Simulation summary

Within SevenNet-l3i5+D3(BJ) (machine-learned potential), monoclinic Sr2ScBiO6 (strontium scandium bismuth oxide) in C2/c is found to have a formation energy of -2.54 eV per atom.
In experiments on CsCl (CsCl structure, Pm-3m), the bulk modulus is 17.3 GPa (300 K). Within PET-OMat-S (machine-learned potential), rock-salt CsCl in Fm-3m is found to have a bulk modulus of 13 GPa.
A sheet of CdCoBr4 (+2% biaxial strain in its plane) was studied in DFT (PBE), where its magnetic moment equals 0.50 μB per atom.
Within PET-OMAD-S (machine-learned potential), orthorhombic Nb-W-Zn compound Nb3W3Zn4 in Amm2 is found to have a lowest optical phonon at the zone centre (negative if imaginary) of 58.29 cm⁻¹.
Within DFT (PBEsol), CuPt-ordered InAs0.5Sb0.5 (-1.5% biaxial strain in the (10-10) plane) is found to have a strain normal to the (10-10) plane of 1.241 %.
hexagonal WMo2N3 (tungsten molybdenum nitride) in P-6m2 was studied in DFT (r2SCAN) (remark: doubtful: it includes the strain energy of another functional's geometry), where its energy relative to the P-3m1 order equals 2.347 meV/atom.
Within DFT (PBEsol), tetragonal Sc-Ti-Cu compound ScTiCu2 in P4/mmm (-2.4% biaxial strain in the (001) plane) is found to have a volume of 15.0 Å³ per atom.
Within DFT (PBEsol), MgCdZn2O4 in Amm2 (-0.8% uniaxial strain along [010]) is found to have a longest distance from Cd to its first shell of neighbours of 2.224 Å and a mean transverse strain of 0.237 %.
Within DFT-LDA, GeSi4C5 in I-4m2 (+2.4% biaxial strain in the (001) plane) is found to have an electron effective mass of 0.34 electron masses.
monoclinic YScTa2O8 (yttrium scandium tantalum oxide) in P2 (+1.5% biaxial strain in the (001) plane) was studied in DFT-LDA, where its hole mass (harmonic mean over directions) equals 2.646 m_e, its energy relative to the unstrained cell equals 3.573 meV/atom and its mean in-plane stress, positive in tension equals 3.253 GPa.
trigonal Ge2Ga2Te5 in P-3m1 (+2.4% biaxial strain in the (0001) plane, other dimensions held) was studied in DFT-LDA (remark: doubtful: the k-mesh, or the interpolation on it, may be too coarse), where its density of states within about 0.2 eV of the Fermi level equals 0.338 states/eV per atom.
In the lab, YNbO4 (C2/c) at ambient pressure shows a band gap of 4.1 eV. Within GW (G₀W₀@PBE), YNbO4 in P-4m2 (at 3 GPa) is found to have a theoretical band gap of 2.86 eV.
Within DFT (PBEsol), cubic MnTe2 (manganese telluride) in Pa-3 is found to have a magnetic moment of 1.07 μB per atom.
Within DFT (PBEsol), rhombohedral ordered Ge0.5Si0.5C in R3m is found to have a formation energy of 0.06 eV per atom.
monoclinic Ta-W-Ru compound Ta3W2Ru5 in P2/m (at 4 GPa) was studied in PET-OMat-S (machine-learned potential), where its volume equals 15.4 Å³ per atom.
Ta2GaC MAX phase in P63/mmc (+1% uniaxial strain along [0001]) was studied in DFT (r2SCAN), where its density of states within about 0.2 eV of the Fermi level equals 0.359 states/eV per atom.
A two-dimensional crystal of ordered PtS0.5Se1.5 was studied in DFT-LDA, where its theoretical smallest direct gap equals 1.548 eV.
Within MACE-MPA-0 (machine-learned potential), orthorhombic SnMoO4 (tin molybdenum oxide) in Cmmm is found to have a lowest optical phonon at the zone centre (negative if imaginary) of 59.76 cm⁻¹.
Within DFT (PBEsol), monoclinic La5LuO9 (lanthanum lutetium oxide) in Cm (remark: doubtful) is found to have a hole mass (harmonic mean over directions) of 2.863 m_e.
trigonal TiVCl6 (titanium vanadium chloride) in P-31m (+0.8% uniaxial strain along [0001]) was studied in PBE+D3(BJ) (remark: doubtful), where its energy relative to the unstrained cell equals 0.308 meV/atom.
Within DFT (PBEsol), trigonal Ru-Ir-Co compound Ru3Ir2Co in P-3m1 (+1.5% uniaxial strain along [0001], other dimensions held) is found to have a mean distance to the nearest neighbour of 2.624 Å, a shortest distance from Co to its first shell of neighbours of 2.588 Å and a longest distance from Co to its first shell of neighbours of 2.660 Å.
As measured, HgTe (zinc blende, F-43m) has a highest zone-centre phonon of 116 cm⁻¹ (film, 1.5 K, resonant Raman scattering). Within PBE+D3, zinc-blende HgTe (at 1 GPa) (remark: without LO-TO splitting) is found to have a highest zone-center phonon of 116 cm⁻¹.
Within DFT (PBEsol), a sheet of ZrS2 (+1% biaxial strain in its plane) is found to have a theoretical band gap of 1.15 eV.
Within DFT (r2SCAN), monoclinic TiSn3S4Se4 in Cm (-3% uniaxial strain along [100]) is found to have a lattice constant a of 12.27 Å, a lattice constant b of 7.667 Å, a lattice constant c of 7.397 Å, a density of 4.807 g/cm³, a mean distance to the nearest neighbour of 2.545 Å and a shortest distance from Ti to its first shell of neighbours of 2.392 Å.
Within PBE+D3(BJ), trigonal SnTiS4 (tin titanium sulfide) in P3m1 is found to have a formation energy of -0.95 eV per atom.
Fe2AlO4 in Imma (on the lattice of V2AlO4) was studied in DFT (r2SCAN), where its density of states within about 0.4 eV of the Fermi level equals 0.334 states/eV per atom, its spin polarisation near the Fermi level equals -99.96 % and its largest spin moment on one atom equals 3.974 μB.
monoclinic V2W3C2N3 in Pm (-3% biaxial strain in the (001) plane) was studied in CHGNet 0.3.0 (machine-learned potential), where its energy relative to the unstrained cell equals 19.93 meV/atom and its mean in-plane stress, positive in tension equals -11.02 GPa.
hexagonal Bi2InGaO6 (bismuth indium gallium oxide) in P-6m2 was studied in DFT (PBEsol), where its volume equals 14.4 Å³ per atom.
Within DFT (PBE), trigonal HfTiMo2CN3 in P3m1 (+1.2% uniaxial strain along [1-100]) is found to have a lattice constant a of 2.970 Å, a lattice constant c of 11.33 Å, a density of 9.142 g/cm³, a mean distance to the nearest neighbour of 2.188 Å, a shortest distance from Ti to its first shell of neighbours of 2.164 Å and a longest distance from Ti to its first shell of neighbours of 2.185 Å.
Within DFT (r2SCAN), trigonal ZrV5CN5 in P3m1 is found to have a volume of 9.2 Å³ per atom.
tetragonal Ge2HfTiO6 in I4mm was studied in RPBE (remark: doubtful: it includes the strain energy of another functional's geometry), where its formation energy equals -2.13 eV per atom.
orthorhombic Cd5S3SeTe in Imm2 was studied in SCAN (remark: doubtful), where its hole mass (harmonic mean over directions) equals 0.300 m_e.